DFT results

r2SCAN+rVV10 gives AlZr3C2 MAX phase(10-10) surface [P63/mmc, no. 194] an E_vac − EF of 3.43 eV.
DFT-r2SCAN predicts that intermetallic Ti2Pt(103) surface [I4/mmm, no. 139] has a surface formation energy of 1.97 J/m².
DFT-r2SCAN predicts that DyCl3 [C2/m] (remark: 4f levels left out) has a calculated band gap of 5.39 eV.
DFT-PBEsol predicts that Fe5IrSi2 [P-4m2] has an average current spin polarisation with electron–phonon scattering alone of 86 %, a max. current spin polarization P_max over all directions (e–ph scattering only) of 87 %, an absolute value of the average spin polarisation of the phonon-limited current of 86 % and an electron-phonon resistivity at 300 K along the direction of highest conductivity of 14.77 μΩ-cm.
DFT-r2SCAN predicts that TmCoGe [Pnma] (remark: 4f moments left out) has a net magnetic moment μ of 0.00 Bohr magnetons per atom.
DFT-r2SCAN gives D1a Ni4W a formation energy of -0.06 eV per atom.
DFT-r2SCAN predicts that Sc(TeO3)F [Pnna] has a LTC in the direction of easiest heat flow at 300 K from the phonon Boltzmann equation at the r2SCAN level of 2.89 W/(m K).
DFT-r2SCAN gives intermetallic Nd4Cd3 [R-3, no. 148] a density ρ of 7.41 g/cm³, an energy above the convex hull of competing phases of 38 meV atom⁻¹ and a N(EF) of 1.07 per eV per atom.
Boltzmann equation in r2SCAN+rVV10 predicts that Y2SeS2 [Immm, no. 71] has a Wigner coherence term as a fraction of the total lattice thermal conductivity at 300 K (r2SCAN, Boltzmann transport) of 1.16 %, a ratio of maximum to minimum directional lattice thermal conductivity at 300 K from the Boltzmann transport equation with the r2SCAN functional of 2.04, a lattice thermal conductivity along the least conductive direction at 300 K (BTE, r2SCAN) of 5.42 W/(m K), a r2SCAN Boltzmann-equation mean phonon linewidth relative to frequency at 300 K of 1.45 % and a lattice thermal conductivity (κxx + κyy + κzz)/3 at 300 K (r2SCAN, BTE) of 8.32 W/(m K).
r2SCAN+U predicts that NiV2O10S2 [P-1, no. 2] has a largest local moment of 1.71 Bohr magnetons, a magnetisation μ0M of 0.00 T and an energy advantage of parallel spin alignment over the best alternative arrangement of -2 meV per magnetic atom.
Boltzmann equation in r2SCAN predicts that alpha-Si3N4 has a Wigner coherence term as a fraction of the total lattice thermal conductivity at 300 K (r2SCAN, Boltzmann transport) of 0.37 %, a ratio of maximum to minimum directional lattice thermal conductivity at 300 K from the Boltzmann transport equation with the r2SCAN functional of 1.31, a lattice thermal conductivity along the least conductive direction at 300 K (BTE, r2SCAN) of 139.78 W/(m K), a r2SCAN Boltzmann-equation mean phonon linewidth relative to frequency at 300 K of 0.17 %, a lattice thermal conductivity (κxx + κyy + κzz)/3 at 300 K (r2SCAN, BTE) of 154.28 W/(m K) and an average lattice thermal conductivity at 300 K for a grain size of 20 nm (r2SCAN) of 12.83 W/(m K). Measurements on Si3N4 (P31c) find a thermal conductivity of 59 W/(m K) (300 K).
HSE06, on the structure from r2SCAN predicts that Zn2InCr3S8 [R-3m] has a high-frequency relative permittivity of 7.13.
r2SCANh, of the electrons alone, at long wavelengths gives the silver cadmium aluminum telluride AgCdAlTe3 [C222, no. 21] a n_max − n_min of 0.036 and a refractive index n of 2.663.
DFT-r2SCAN gives intermetallic Ta6Mo(401) surface [C2/m, no. 12] a surface formation energy of 2.69 J/m².
Boltzmann equation in r2SCAN predicts that the lanthanum phosphide LaP2 [Cc, no. 9] has a Wigner coherence term as a fraction of the total lattice thermal conductivity at 300 K (r2SCAN, Boltzmann transport) of 4.64 %, a ratio of maximum to minimum directional lattice thermal conductivity at 300 K from the Boltzmann transport equation with the r2SCAN functional of 1.20, a lattice thermal conductivity along the least conductive direction at 300 K (BTE, r2SCAN) of 2.66 W/(m K), a r2SCAN Boltzmann-equation mean phonon linewidth relative to frequency at 300 K of 1.66 % and a lattice thermal conductivity (κxx + κyy + κzz)/3 at 300 K (r2SCAN, BTE) of 2.96 W/(m K).
DFT-r2SCAN gives scheelite-type NbDyO4(001) surface a surface formation energy of 1.03 J/m².
DFT-r2SCAN predicts that Ba2Pd(AsO4)2 [C2/m] has a compression modulus of 57 GPa.
DFT-r2SCAN gives the (10-12) surface of Sc2Fe3Si [P63/mmc] a surface formation energy of 2.01 J/m².
DFT-r2SCAN gives Sc6MnBi2 [P-62m] an atomic volume of 23.8 A^3/atom.
Boltzmann equation in r2SCAN+rVV10 predicts that the potassium tin arsenide KSnAs [P63mc, no. 186] has a Wigner coherence term as a fraction of the total lattice thermal conductivity at 300 K (r2SCAN, Boltzmann transport) of 2.04 %, a ratio of maximum to minimum directional lattice thermal conductivity at 300 K from the Boltzmann transport equation with the r2SCAN functional of 1.85, a lattice thermal conductivity along the least conductive direction at 300 K (BTE, r2SCAN) of 2.19 W/(m K), a r2SCAN Boltzmann-equation mean phonon linewidth relative to frequency at 300 K of 1.50 % and an isotropically averaged lattice contribution to the thermal conductivity at 300 K (vdW-corrected r2SCAN) of 3.43 W/(m K).
DFT-r2SCAN predicts that intermetallic Fe5Ni4 [I4/mmm, no. 139] has a largest local moment of 2.95 Bohr magnetons, a magnetisation μ0M of 1.94 T, an absolute spin polarisation at the Fermi level of 58 % and an energy advantage of parallel spin alignment over the best alternative arrangement of 34 meV per magnetic atom.
DFT-HSE06 gives the mercury cadmium selenide Hg2CdSe3 [Imm2, no. 44] (temperature: 300) a lattice part of the thermal conductivity parallel to c at 300 K (Boltzmann transport theory, HSE06 hybrid DFT) of 1.11 W/(m K).
DFT-HSE06 predicts that the osmium arsenide OsAs4 [C2221, no. 20] has a calculated band gap of 1.05 eV.
DFT-r2SCAN gives TiGeSi [Cmcm, no. 63] an atomic volume of 15.1 A^3/atom.
Boltzmann equation in r2SCAN+rVV10 gives Bi2TeS2 [Pnma, no. 62] (temperature: 300) a lattice thermal conductivity (κxx + κyy + κzz)/3 at 300 K (r2SCAN, BTE) of 1.06 W/(m K) and a mean relative phonon linewidth at 300 K (dispersion-corrected r2SCAN) of 4.0 %.
DFT-r2SCAN gives the (100) surface of Ti(CO3)2 [Pa-3] a surface formation energy of 0.69 J/m².
DFT-r2SCAN predicts that anhydrite (CaSO4) [Cmcm, no. 63] has an ε(0) of 6.6. In experiments on CaSO4 (Cmcm), the static permittivity is 6.5 (anhydrite).
DFT-r2SCAN gives half-Heusler NiScSb [F-43m, no. 216] a net magnetic moment μ of 0.00 Bohr magnetons per atom.
DFT-r2SCAN gives Er4GaS2 [Cmcm] (remark: 4f moments left out) a net magnetic moment μ of 0.00 Bohr magnetons per atom.
derived from AMSET without the carriers' screening of phonons (r2SCAN's bands fitted to HSE06's, with spin-orbit coupling), and from the phonons' Boltzmann equation (r2SCAN+rVV10) predicts that spinel Sc2CdSe4 has a maximum p-type thermoelectric figure of merit at 600 K (κL scaled from 300 K) of 0.167.
DFT-r2SCAN predicts that GdMgScO4 [Pnma] has an atomic volume of 11.5 A^3/atom.
DFT-r2SCAN gives the (21-30) surface of ThNbSi3 [P63/mmc] an E_vac − EF of 4.13 eV.